{"compound": "GaIn3N4", "space_group": "P3m1", "method": "r2SCAN+rVV10", "volume [Å³ per atom]": 14}
{"compound": "SiGeO4", "space_group": "I41md", "method": "PBEsol+D3(BJ)", "volume [Å³ per atom]": 9}
{"compound": "cubic SnCaO3", "experiment": "volume = 10.97 Å³/atom (diffraction)", "method": "DFT-PBEsol", "volume [Å³ per atom]": 13}
{"compound": "Zn3Hg3TeS2Se3", "space_group": "P31m", "method": "Stillinger-Weber (force field)", "volume [Å³ per atom]": 25}